Calculated properties

Task: estimate the revTPSS result for a Pb-on-Sn substitution (PbSn) (site 1 of 2) in Ag5CuSn2 (space group Pm, no. 6) (x_Pb = 25%).
Answer: density of states within about 0.4 eV of the Fermi energy 0.264 states/eV per atom

Q: What does PBEsol give for the (110) Li2AgAl surface (space group F-43m, no. 216) (4.4 Å thick)?
A: The E_vac − E_F is 3.39 eV.

Task: estimate the PBE+D3(BJ) result for neutral antisite Ga on the Te sublattice (GaTe) in Ga2TeSe (space group P-6m2, no. 187) (32-atom host supercell, chemical potentials taken from the elemental phases).
Answer: E_form 2.02 eV

Q: What does PBE give for the (11-20) w-BN surface (space group P63mc, no. 186) (6.4 Å thick)?
A: The calculated smallest valence-to-conduction band gap at the same k-point is 4.043 eV.
In the lab, BN (hexagonal (layered), P63/mmc) shows a smallest direct gap of 6.42 eV (film, 300 K, photocurrent excitation spectroscopy).

Task: estimate the PBEsol result for the (11-20) surface of Sc3AlN4 (space group R-3m) (6.2 Å film).
Answer: calculated smallest valence-to-conduction band gap at the same k-point 1.390 eV

Task: estimate the PET-OMat-S+D3(BJ) (machine-learned potential) result for Co4Sb3AsS4 (space group R3, no. 146).
Answer: ΔE_f -0.51 eV per atom

Task: estimate the r²SCAN result for a slab model of the (110) surface of TiAu (~7 Å thick).
Answer: density of states within about 0.2 eV of the Fermi energy 0.836 states/eV per atom, near-E_F spin polarization 27.68 % and largest local magnetic moment (spin contribution) 1.007 μ_B

Task: estimate the r²SCAN result for HfSe2 (space group P21/c, no. 14).
Answer: mean atomic volume 23.3 Å³ per atom

Q: What does PBEsol give for a neutral O interstitial in Pd (space group Fm-3m) (27-atom cell, from the pure elements) (remark: doubtful)?
A: The E_form is 1.50 eV.

Q: What does MACE-MPA-0 (machine-learned potential) give for Mn3Zn2Al (space group P4/mmm, no. 123)?
A: The bulk modulus K is 120 GPa.

Q: What does HSE06 give for a (110) film of In2TeSe (about 9 Å thick ({100} on the underlying cubic axes), with La for the outermost In) (remark: doubtful: this k-mesh is coarse for a metal)?
A: The E_vac − E_F is 3.80 eV.

Task: estimate the LDA result for a sheet of Bi3SbSe3Te3 (space group Pm) (1 layer) (remark: doubtful).
Answer: E_vac − E_VBM 5.71 eV